Computed values

r²SCAN run on CoNiGe4 (space group P4/mmm) finished: formation enthalpy = -0.08 eV/atom
r2SCAN+U run on Zn4MnO5 (space group I-4, no. 82) finished: formation enthalpy = -1.74 eV/atom
r2SCAN+rVV10 run on NdAsO3 (space group P21/m) finished: formation enthalpy = -2.67 eV/atom
r²SCAN run on ordered Mg0.5Zn0.5O (space group I41/amd, no. 141) finished: formation enthalpy = -2.26 eV/atom
r²SCAN run on Ag3SnGe4P6 (space group I-42m, no. 121) finished: formation enthalpy = -0.03 eV/atom
r2SCAN+U run on Cu2ZnNiO4 (space group C2/m, no. 12) finished: formation enthalpy = -1.09 eV/atom
B3LYP run on NaAl(CN2)2 (space group C2/m, no. 12) finished: formation enthalpy = -0.52 eV/atom
r²SCAN run on ordered Hf0.5Zr0.5Os (space group Amm2, no. 38) finished: formation enthalpy = -0.27 eV/atom
r²SCAN run on Mn3FeNi6 (space group Pm) finished: formation enthalpy = -0.18 eV/atom
r2SCAN+rVV10 run on CsTi3Bi5 (space group P6/mmm) finished: formation enthalpy = -0.39 eV/atom
r2SCANh run on Ge2Nb4O11S (space group Pc, no. 7) finished: formation enthalpy = -2.37 eV/atom
r2SCAN+D4 run on Mo4P3Te2 (space group R3m) finished: formation enthalpy = -0.55 eV/atom
HSE06+D3 run on GaSiSbTe (space group R3m) finished: formation enthalpy = -0.10 eV/atom
r²SCAN run on massicot (PbO) finished: formation enthalpy = -1.24 eV/atom [lab value: formation enthalpy = -217.3 kJ/mol, or -1.126 eV per atom (at 298 K)]
r²SCAN run on CmTiO3 (space group Pnma, no. 62) finished: formation enthalpy = -3.40 eV/atom
r²SCAN run on Sc3MgO (space group Pm-3m, no. 221) finished: formation enthalpy = -1.32 eV/atom
r2SCAN+rVV10 run on PdPt3Th2Se8 (space group P-1, no. 2) finished: formation enthalpy = -1.03 eV/atom
r2SCAN+rVV10 run on ZnSiAs2 (space group P-4m2, no. 115) finished: formation enthalpy = -0.22 eV/atom [lab value: ZnSiAs2 (I-42d): formation enthalpy = -92.9 kJ/mol]
PBEsol run on LiTlS (space group P4/nmm, no. 129) finished: formation enthalpy = -0.80 eV/atom
r²SCAN run on CrCoB8 (space group P2/m, no. 10) finished: formation enthalpy = -0.16 eV/atom
HSE06+D3 run on BaS2 (space group P63/mmc, no. 194) finished: formation enthalpy = -1.51 eV/atom
r²SCAN run on Be4Si3P2Se3 (space group P-4m2, no. 115) finished: formation enthalpy = -0.60 eV/atom
r²SCAN run on NaMgScWN4 (space group Pc) finished: formation enthalpy = -1.11 eV/atom
r²SCAN run on Mg2CdAs2 (space group Ibca, no. 73) finished: formation enthalpy = -0.58 eV/atom